According to MACE-MPA-0+D3(BJ) (machine-learned potential), SbI3Cl8 (space group P-1) (+0.5% uniaxial strain along [100]) has a volume per atom of 33 Å³/atom. When unstrained SbI3Cl8 (P-1) is measured, the volume is 31.29 Å³/atom (diffraction).
At the PET-OMAD-S+D3(BJ) (machine-learned potential) level, tetragonal BaO2 shows a volume per atom of 16 Å³/atom. Experiment gives BaO2 (I4/mmm) a volume of 16.52 Å³/atom (diffraction).
At the PBEsol level, W (space group Im-3m) (+2% biaxial strain in the (001) plane) shows a volume per atom of 16 Å³/atom. Experiment gives unstrained W (Im-3m) a volume of 15.85 Å³/atom (diffraction).
According to PBE, Fe13Co3 (space group P4/mmm) has a volume per atom of 12 Å³/atom.
At the SevenNet-l3i5 (machine-learned potential) level, CoPtNi2Si4 (space group Pm) (-2% uniaxial strain along [001]) shows a volume per atom of 13 Å³/atom.
At the LDA level, 2H-WSe2 shows a volume per atom of 19 Å³/atom. Measurements on it find a volume of 20.15 Å³/atom (diffraction).
According to PBE, MnCoNi6 (space group C2/m) has a volume per atom of 11 Å³/atom.
According to PBE, ordered Cd0.5Zn0.5O (space group Cm) has a volume per atom of 15 Å³/atom.
At the PBE level, polar orthorhombic HfO2 (space group Pca2_1) (+0.75% biaxial strain in the (001) plane) shows a volume per atom of 11 Å³/atom. When unstrained HfO2 (P21/c) is measured, the volume is 11.53 Å³/atom (diffraction).
At the PBE level, Li6CS (space group P-6m2) shows a volume per atom of 12 Å³/atom.
At the PET-OMAD-S (machine-learned potential) level, SnCd2Se3 (space group I4/mmm) (-2.4% biaxial strain in the (100) plane) shows a volume per atom of 23 Å³/atom.
At the PET-OMat-S (machine-learned potential) level, LaTaSe4 (space group Cmc2_1) shows a volume per atom of 27 Å³/atom.
At the r2SCAN+rVV10 level, ordered NiS0.5Se0.5 (space group P-6m2) shows a volume per atom of 14 Å³/atom.
At the GFN1-xTB (tight binding) level, CuPt-ordered Ga0.5Al0.5As (+2% biaxial strain in the (0001) plane) shows a volume per atom of 23 Å³/atom.
At the GFN1-xTB (tight binding) level, MoSSe (space group P-3m1) (P-3m1 order with 10% unlike pairs) (remark: doubtful: it relaxed to a cell whose proportions differ from the given one's by over 8%) shows a volume per atom of 19 Å³/atom.
According to PBE, HfPtSi2 (space group Pmc2_1) (-1.2% biaxial strain in the (010) plane) has a volume per atom of 16 Å³/atom.